[DFT (r2SCAN)] CdZn3Se4 (#156): density = 5.360 g/cm³, mean distance to the nearest neighbour = 2.474 Å, lattice constant a = 4.073 Å, lattice constant c = 13.47 Å, mean distance from the Se site to its 4 nearest neighbours = 2.507 Å
[hybrid DFT (HSE06)] Be3CdZn3S7 (#160): computed band gap = 2.99 eV
[DFT (LDA)] La2CoRh2Ni (C2/m), -0.8% uniaxial strain along [010]: density of states within about 0.2 eV of the Fermi level = 0.802 states/eV per atom
[DFT (PBEsol)] Sc2TeSe (#187), +4.5% [0001] uniaxial strain: resistivity from phonons at 300 K (in the basal plane) = 50.15 μΩ cm, resistivity from phonons at 300 K (along c) = 43.37 μΩ cm, electron-phonon coupling constant λ = 0.413, electrons' mean free path at 300 K = 3.847 nm
[sX-LDA] NiAs-type BaO (P63/mmc): computed smallest direct gap = 3.559 eV; vs measured: BaO (NaCl type, Fm-3m): smallest direct gap 3.98 eV (single crystal, 2 K, direct gap at X point)
[DD-RSH-CAM] PoGa2Se4 (#87): computed band gap = 2.24 eV
[MS1] NaGaSiO4 (I-4): volume = 13.6 Å³/atom
[DFT (r2SCAN)] Mg2SeTe (#122): energy of formation = -1.25 eV/atom
[DFT (r2SCAN)] CsRbAgSb (#40), +3% (001) biaxial strain, out-of-plane dimension fixed (remark: without LO-TO splitting): top optical phonon = 176 cm-1
[DFT (r2SCAN)] Au2HgCl2Br2 (#5): volume = 29.0 Å³/atom
[DFT (r2SCAN)] Co2Fe3 (#12), (001)-plane biaxial strain: +1.2%: lattice constant a = 11.84 Å, lattice constant b = 4.055 Å, lattice constant c = 2.447 Å, density = 8.159 g/cm³, mean distance to the nearest neighbour = 2.447 Å, shortest distance from Fe to its first shell of neighbours = 2.447 Å
[PET-OMat-S (machine-learned potential)] Mg5CdSe6 (#8): highest zone-centre vibration of the computed cell = 291.5 cm⁻¹, energy of mixing from CdSe and MgSe in the F-43m structure = 0.136 meV/atom
[hybrid DFT (HSE06)] WNbFe (#74) (remark: doubtful): lowest optical phonon at the zone centre (negative if imaginary) = 90.16 cm⁻¹
[DFT (r2SCAN)] RuWCN (I41md): density = 12.10 g/cm³, mean distance to the nearest neighbour = 2.021 Å, lattice constant a = 4.151 Å, lattice constant c = 9.909 Å, mean distance from the Ru site to its 6 nearest neighbours = 2.287 Å
[PET-OMat-S (machine-learned potential)] CsCl-type nickel monoaluminide: volume = 12.0 Å³/atom; vs measured: volume 11.96 Å³/atom (diffraction)
[MS-B86bl] mercury(II) telluride (HgTe) (#136): volume = 37.4 Å³/atom; vs measured: HgTe (F-43m): volume 33.85 Å³/atom (diffraction)
[DFT (PBEsol)] SrTiPt2Al (#119): energy of formation = -0.85 eV/atom
[DFT (r2SCAN)] Zr8Co2FeNi (P422): lowest optical phonon at the zone centre (negative if imaginary) = 73.26 cm⁻¹
[DFT (PBEsol)] YInO3 (Pnma), at 1.5 GPa: lowest optical phonon at the zone centre (negative if imaginary) = 11.44 cm⁻¹, mean electronic relative permittivity = 4.652, long-wavelength refractive index (mean over directions) = 2.157
[DFT (PBEsol)] TlMnF6 (#148): lowest optical phonon at the zone centre (negative if imaginary) = 83.76 cm⁻¹
[DFT (LDA)] CaLaAgCu (F-43m): energy of formation = -0.18 eV/atom
[DFT (r2SCAN)] MgHg3S4 (P-43m): mean electron mass = 0.10 m_e
[DFT (PBEsol)] BaSr3Mg2Sb4 (Cm) (remark: doubtful): mean electronic relative permittivity = 10.11, long-wavelength refractive index (mean over directions) = 3.180
[vdW-DF-C09] tungsten diboride (WB2) (#65): computed band gap = 0.00 eV; vs measured: WB2 (P63/mmc): band gap 0 eV (metallic, no gap)